Computed values

- (100)-oriented Pd2 Se3 Te1 surface (space group P2₁), 12.1 Å thick layer: r2SCAN ionization potential 4.98 eV
- Ir1 O2, (100) surface slab, thickness ≈ 11 Å, S substituted for the outermost O: PBE work function 5.34 eV
- Al2 Ga1 In1 Se6 (space group Cm): PBE+D3(BJ) lattice constant a 17.03 Å, lattice constant b 3.846 Å, lattice constant c 7.394 Å, density 4.987 g/cm³, mean distance to the nearest neighbour 2.448 Å, β of the conventional cell 101.5 °
- (010)-oriented H-LaBO₃ surface, 10.3 Å thick layer: HSE06 electron affinity 2.00 eV
- monoclinic wolframite ScNbO₄: PBEsol energy of formation -3.20 eV per atom
- (112̄0)-oriented Cd1 S1 Se1 Zn1 surface (space group R3m), 4.1 Å thick layer: PBE0@PBE computed band gap 3.94 eV [experiment: Cd0.5Zn0.5S0.5Se0.5 (wurtzite, P63mc): band gap 2.45 eV (film, 300 K, optical transmission)]
- (100)-oriented La1 Ni2 P2 surface (space group I4/mmm), 8.0 Å thick layer: PBE mean distance to the nearest neighbour 2.366 Å, distance between the film's outermost nuclei 6.256 Å, shortest distance between two atoms 2.191 Å
- TiMo2Si6 (space group C222), (001) surface, 6.5 Å film: PBEsol work function 4.33 eV
- γ-TiCu (space group P4/nmm): PW91 volume 14.3 Å³ per atom [experiment: volume 14.22 Å³/atom (diffraction)]
- (100)-oriented La1 Rh1 Si3 surface (space group I4mm), 4.3 Å thick layer: PBE density of states within about 0.2 eV of the Fermi level 0.667 states/eV per atom
- Ba2HfZrO6 (space group P4/mmm), K substituting for Ba, 25% K: TPSS (remark: doubtful) net spin moment of the cell 0.941 μB
- diamond (C), B at a substitutional site, substituted fraction x = 1/54: PBE lattice constant a 3.575 Å, mean distance from the doped site to its 4 nearest neighbours 1.587 Å, change in volume per atom 0.589 %
- (100)-oriented Al1 As2 Ga2 P1 surface (space group I4̄m2), 7.9 Å thick layer: revPBE+D3 computed smallest direct gap 1.644 eV
- (001)-oriented orthorhombic MnP surface, 11.7 Å thick layer: MS2 density of states within about 0.2 eV of the Fermi level 0.467 states/eV per atom, spin polarisation near the Fermi level -28.01 %, largest spin moment on one atom 2.298 μB
- demicheleite-(I) (BiSI): r2SCAN energy of formation -0.56 eV per atom [experiment: formation enthalpy -120 kJ/mol (at 298 K, by electromotive force measurements)]
- C1 N1 Ti2 (space group R3̄m), neutral C monovacancy, vs. pure elements, 28 atoms/cell: LDA defect formation energy 0.82 eV